Calculated properties

* tetragonal lead titanate, substitutional indium impurity at the lead site, doped with 25% indium: LAK calculated largest E_g near the Fermi energy 0.816 eV, calculated HOMO-LUMO energy gap ΔE_HL 0.718 eV
* monoclinic ordered Ge0.5Si2.5N4 [Pm], neutral antisite germanium on the silicon sublattice (site 2 of 5), 28-atom host supercell: GFN1-xTB (tight binding) calculated largest E_g near the Fermi energy 4.005 eV, calculated HOMO-LUMO energy gap ΔE_HL 4.005 eV
* rhombohedral GaScMgO4 [R3m], neutral antisite magnesium on the gallium sublattice, 28-atom host supercell: PBE0 calculated largest E_g near the Fermi energy 4.248 eV, calculated HOMO-LUMO energy gap ΔE_HL 1.157 eV, total spin magnetic moment of the cell 1 μ_B, highest spin moment of any atom 0.483 μ_B
* wurtzite magnesium selenide, neutral copper interstitial defect, 36-atom host supercell: DFT (PBEsol) (remark: doubtful: the moment doesn't fit the electron count, so bands are partly filled on this k-mesh) calculated largest E_g near the Fermi energy 1.785 eV, calculated HOMO-LUMO energy gap ΔE_HL 0.000 eV; vs observed: undoped MgSe (zinc blende, F-43m): band gap 4.05 eV (300 K)
* hexagonal Al2GaN3 [P63mc]: PBEsol+D3 calculated largest E_g near the Fermi energy 3.100 eV, calculated HOMO-LUMO energy gap ΔE_HL 3.100 eV; vs observed: Al2GaN3 (alloy, P63mc): band gap 4.87 eV (film, optical transmittance and reflectance)
* GeSi7 [R3m]: PBEsol0 calculated largest E_g near the Fermi energy 1.701 eV, calculated HOMO-LUMO energy gap ΔE_HL 1.701 eV
* SnGeSi14 [P-4m2], neutral Sn-on-Si antisite (site 1 of 4), 32-atom cell: PW91 calculated largest E_g near the Fermi energy 0.230 eV, calculated HOMO-LUMO energy gap ΔE_HL 0.230 eV
* rhombohedral AlInO3 [R32]: mBJ calculated largest E_g near the Fermi energy 4.333 eV, calculated HOMO-LUMO energy gap ΔE_HL 4.333 eV
* rhombohedral ordered GaAl0.5In0.5O3 [R3], neutral antisite aluminum on the indium sublattice, 40-atom host supercell: HSE06@PBE calculated largest E_g near the Fermi energy 4.382 eV, calculated HOMO-LUMO energy gap ΔE_HL 4.382 eV
* hexagonal ordered In0.5Ga0.5S0.5Se0.5 [P-6m2], neutral selenium-site vacancy, 32-atom host supercell: HSE06@PBE calculated largest E_g near the Fermi energy 1.046 eV, calculated HOMO-LUMO energy gap ΔE_HL 1.046 eV
* monoclinic LaKSiS4 [P21/m], substitutional barium impurity at the lanthanum site, sublattice concentration 1/4: DFT (PBEsol) calculated largest E_g near the Fermi energy 2.229 eV, calculated HOMO-LUMO energy gap ΔE_HL 0.000 eV
* SnSi4 [Cm]: hybrid DFT (HSE06) calculated largest E_g near the Fermi energy 0.635 eV, calculated HOMO-LUMO energy gap ΔE_HL 0.635 eV
* calcite lutetium borate, substitutional chlorine impurity at the oxygen site, doped with 16.7% chlorine: HSE06@PBE calculated largest E_g near the Fermi energy 3.170 eV, calculated HOMO-LUMO energy gap ΔE_HL 1.689 eV, total spin magnetic moment of the cell 1 μ_B, highest spin moment of any atom 0.099 μ_B
* hexagonal BiBaLi [P-62m], substitutional cadmium impurity at the lithium site, doped with 16.7% cadmium: DFT (r2SCAN) calculated largest E_g near the Fermi energy 0.277 eV, calculated HOMO-LUMO energy gap ΔE_HL 0.000 eV
* tetragonal ZrSeF2 [P4/mmm], neutral zirconium-site vacancy, 32-atom host supercell: DFT (PBEsol) calculated largest E_g near the Fermi energy 1.081 eV, calculated HOMO-LUMO energy gap ΔE_HL 1.081 eV
* rutile-type CaBr2 [P42/mnm]: DFT (PBE) calculated largest E_g near the Fermi energy 4.381 eV, calculated HOMO-LUMO energy gap ΔE_HL 4.381 eV